Computed values

Crystal; Space group; System; Method; Remark; Result; measured
Co2Si (dicobalt silicide); Pnma; (001) surface plane, 7.0 Å film; DFT-PBEsol; -; electron work function 4.8 eV; -
MoPt2-type WPt2; -; neutral point defect V_Pt, 27-atom cell; DFT-r2SCAN; -; electronic DOS in a window of about ±0.4 eV centered on the Fermi energy 0.518 states/eV per atom; -
Ge4Si; I-4m2; point defect P_Si, 1 in 6; DFT-r2SCAN; -; "lattice parameter along the a axis 3.985 Å; unit-cell parameter c 28.02 Å; average distance from the impurity site to the 4 nearest atoms 2.428 Å; change in average atomic volume 0.204 %"; -
3R-tantalum disulfide; -; nanosheet, 1 layer; DFT (LDA); -; ΔE_f -1.2 eV/atom; -
La2PtAuAl6; Cm; (010) surface plane, 4.3 Å film; MACE-MPA-0 (machine-learned potential); -; specific surface energy 1.2 J/m^2; -
Sn6Al2Si13Ge21; Cm; close pair; PET-OMat-S (machine-learned potential); -; energy change ΔE on forming the pair from isolated defects 0.215 eV; -
Ag2Co2AlGaO6; Pmm2; -; DFT-PBE; not the ground state; "electronic DOS in a window of about ±0.4 eV centered on the Fermi energy 0.349 states/eV per atom; spin polarization near E_F -89.82 %; highest spin magnetic moment among all atomic sites 2.380 μ_B"; -
Pt3SSe2Te3; P3m1; nanosheet, 1 layer; PBE+D3(BJ); -; cleavage energy 0.9 J/m^2; -
InSe; R3m; sheet, 3 layers; DFT (LDA); -; IP 5.7 eV; -
CoNiSi4; R-3m; point defect Pt_Co, 1 in 4; DFT-PBEsol; doubtful: it includes the strain energy of another functional's geometry; energy of substitution 0.7 eV; -
NaSbTe2; R-3m; -; LAK; -; "calculated largest energy gap near the Fermi level 1.055 eV; calculated electronic gap between occupied and empty levels 1.055 eV"; NaSbTe2 (alloy, Fm-3m): band gap = 0.47 eV
orthorhombic nickel germanide; Pnma; (100) surface plane, 5.3 Å film; PET-OMat-S (machine-learned potential); -; specific surface energy 1.5 J/m^2; -
Ni2GeSi; Pmn21; (100) surface, 8.5 Å film; DFT-PBEsol; doubtful: it includes the strain energy of another functional's geometry; specific surface energy 1.9 J/m^2; -
Ge2Si3; C2/m; point defect In_Ge (next to 3 Ge and 1 Si), 1 in 12; DFT-r2SCAN; -; energy of substitution 0.9 eV; -
calcite-type indium borate; -; neutral point defect H_i, 40-atom cell; DFT-PBE; -; largest displacement of a host atom 0.269 Å; -
hexagonal dinickel phosphide; -; neutral point defect P_Ni (11-fold site), 27-atom cell; DFT-PBE; -; electronic DOS in a window of about ±0.4 eV centered on the Fermi energy 0.526 states/eV per atom; -
Hf2ZrTiN4; C2/m; -; PET-OMat-S (machine-learned potential); -; B_0 242 GPa; -
AlAs (aluminum arsenide); I-4m2; neutral point defect V_As, under +1.5% of biaxial strain in the (001) plane, 32-atom cell; DFT (LDA); -; "calculated largest energy gap near the Fermi level 1.002 eV; calculated electronic gap between occupied and empty levels 0.000 eV"; undoped AlAs (F-43m): band gap = 2.15 eV (300 K)
Ba2FeNiF8; Cm; -; PET-OMat-S (machine-learned potential); -; Debye temperature derived from elastic moduli 288.6 K; -
SnGe2C3; Imm2; (010) surface, 15.0 Å film, hydrogen-capped; DFT-r2SCAN; -; surface formation energy with respect to the bulk and H2 molecules -0.263 J/m^2; -
CdZnS2; R3m; (11-20) surface, 5.9 Å film; PW91; -; specific surface energy 0.5 J/m^2; -
Ga6Se3Te2S; -; neutral point defect Te_Se (site 1 of 2) in a sheet, 36-atom cell; SCAN; doubtful; IP 6.0 eV; -
Sc2AlN3; I4/mmm; (001) surface plane, 13.1 Å film; DFT (LDA); doubtful: the gap is so narrow that the bands may be crossed or inverted; calculated lowest direct bandgap 0.065 eV; -
BeGePAs; R3m; neutral point defect As_Ge, 28-atom cell, from the pure elements; PET-OMat-S (machine-learned potential); -; formation energy E_f 0.9 eV; -